We ran DFT (r2SCAN) on silver aluminum selenide (R-3m) (at the lattice parameters of AgAlS2) (remark: doubtful: two programs disagree under PBEsol) and found that its extraordinary minus ordinary refractive index is 0.213.

We ran hybrid DFT (HSE06) on MgPd5As (P4/mmm) and found that its C33 is 207.5 GPa, its C44 is 65.83 GPa, its ν (Hill average) is 0.320, its isotropic aggregate VP is 4.855 km/s, its shear sound speed (polycrystalline) is 2.496 km/s and its Debye temperature derived from elastic moduli is 332.5 K.

Experimentally, unstrained YC2 (CaC2 type (C11a), body-centred tetragonal, I4/mmm) has a band gap of 0 eV (a metal, no gap). We ran DFT (r2SCAN) on yttrium dicarbide (P6/mmm) (at the lattice parameters of YB2) and found that its computed band gap is 0.00 eV.

We ran DFT-PBEsol on ordered Ba0.5Sr0.5Te (R3m) and found that its harmonic mean of the directional hole effective masses is 0.337 mₑ, its G_Hill is 17.62 GPa, its E_VRH is 44.92 GPa, its ΔE relative to P4/mmm is 37.83 meV atom⁻¹ and its ν (Hill average) is 0.275.

We ran DFT (r2SCAN) on GaBiTe2 (R-3m) and found that its me* is 0.17 mₑ.

We ran hybrid DFT (HSE06) on InGaTe2 (Cm) and found that its mean bond length at the Ga site for 4-fold coordination is 2.642 Å.

We ran GFN1-xTB (tight binding) on B4P2AsSb (P3m1) (remark: without LO-TO splitting) and found that its highest-frequency Γ mode without LO–TO splitting is 778 cm-1.

When Sc3SiO (P4/mbm) is calculated with MS-B86bl, the density of states N(E) averaged over approximately EF ± 0.4 eV is 0.571 states/eV per atom.

We ran HSEsol on AuAg (C2/m) and found that its mean atomic volume is 16.8 Å^3/atom.

When Cs2Ag2HfSe3S (P1) is calculated with MACE-MPA-0 (machine-learned potential), the formation energy from the elements is -1.02 eV/atom.

We ran PET-OMat-S (machine-learned potential) on Sc6RuP2 (P-62m) and found that its lowest q = 0 optical phonon frequency ν_opt (minus sign if imaginary) is 57.74 cm-1.

When Ge3SbGaTe6 (R3m) is calculated with r²SCAN+rVV10, the lowest q = 0 optical phonon frequency ν_opt (minus sign if imaginary) is 15.37 cm-1.

When RuRhGa2 (P4/mmm) (at the lattice parameters of RuRhAl2) is calculated with DFT (LDA), the density of states N(E) averaged over approximately EF ± 0.2 eV is 0.352 states/eV per atom and the average Fermi velocity is 6.095 10⁵ m/s.

When Sc3InAl2N6 (P-3m1) is calculated with hybrid DFT (HSE06), the computed band gap is 2.30 eV.

When LaCu2Al3 (P6/mmm) is calculated with PET-OMAD-S (machine-learned potential), the G_Hill is 56.11 GPa, the E_VRH is 138.7 GPa, the C11 is 153.3 GPa, the C12 is 46.31 GPa, the C13 is 54.06 GPa and the C33 is 174.8 GPa.

When Mg4LaAl3 (P4/mmm) is calculated with HISS, the computed band gap is 0.00 eV.

When NbPt (Pmma) is calculated with DFT-PBEsol, the density of states N(E) averaged over approximately EF ± 0.2 eV is 0.834 states/eV per atom, the average Fermi velocity is 4.138 10⁵ m/s, the G_Hill is 120.5 GPa, the E_VRH is 312.4 GPa, the ν (Hill average) is 0.296 and the isotropic aggregate VP is 5.256 km/s.

When Na2TiCrS4 (P2/m) is calculated with hybrid DFT (HSE06) (remark: without LO-TO splitting), the highest-frequency Γ mode without LO–TO splitting is 349 cm-1.

We ran r²SCAN+D3(BJ) on GaAlInB2N5 (Cm) (-2.4% biaxial strain in the (001) plane) and found that its average high-frequency dielectric constant is 5.460 and its isotropically averaged refractive index n(λ → ∞) is 2.337.

We ran DFT-PBEsol on barium hexafluoroplumbate (R-3m) and found that its static dielectric constant is 12.0.

When NaK2I3 (P-3m1) is calculated with vdW-DF2, the lowest q = 0 optical phonon frequency ν_opt (minus sign if imaginary) is 41.39 cm-1.

When WCu2Ag (P4/mmm) is calculated with hybrid DFT (HSE06), the Debye temperature derived from elastic moduli is 285.8 K.

When ScTi2Al4 (I4/mmm) is calculated with DFT (r2SCAN), the phonon contribution to the basal-plane electrical resistivity at 300 K is 34.36 μΩ cm, the ρc (phonon-limited, 300 K) is 21.76 μΩ cm, the electron-phonon coupling constant λ is 0.350 and the electron mean free path at 300 K is 5.259 nm.

We ran DFT-PBEsol on ordered Ta1.5Nb0.5Ni (Fmm2) and found that its formation energy from the elements is -0.23 eV/atom.

We ran DFT-PBEsol on cadmium pyrophosphate (C2/m) (remark: without LO-TO splitting) and found that its highest-frequency Γ mode without LO–TO splitting is 1060 cm-1.

We ran PET-OMAD-S (machine-learned potential) on LaPt3Al2 (P6/mmm) (remark: without LO-TO splitting) and found that its highest-frequency Γ mode without LO–TO splitting is 366 cm-1.

When AuAl (P63/mmc) (at the lattice parameters of AuSn) is calculated with OFR2, the density of states N(E) averaged over approximately EF ± 0.2 eV is 0.521 states/eV per atom and the average Fermi velocity is 8.404 10⁵ m/s.

When rock salt scandium nitride (Fm-3m) (uniaxially strained by +3% along [111]) is calculated with SOGGA, the density of states N(E) averaged over approximately EF ± 0.2 eV is 0.035 states/eV per atom, the strain energy is 12.28 meV atom⁻¹ and the uniaxial stress (tension positive) is 12.09 GPa.

When FePtNi10 (C2/m) (-1.6% uniaxial strain along [010]) is calculated with DFT-PBEsol (remark: without LO-TO splitting), the highest-frequency Γ mode without LO–TO splitting is 303 cm-1.

In the lab, ScP (Fm-3m) shows a formation enthalpy of -343 kJ/mol (298 K, Knudsen effusion at 1767-2209 K). We ran MS2 on rock salt scandium phosphide and found that its formation energy from the elements is -1.63 eV/atom.

When ordered Ga0.5Al0.5P0.5Sb0.5 (Pmm2) is calculated with DFT-PBEsol (remark: without LO-TO splitting), the highest-frequency Γ mode without LO–TO splitting is 396 cm-1.

When ordered Cd0.4Zn0.6S0.4Se0.6 (Imm2) (uniaxially strained by -2.25% along [010]) is calculated with DFT (r2SCAN), the largest S–ligand distance in the first coordination shell is 2.532 Å and the average transverse strain is 0.696 %.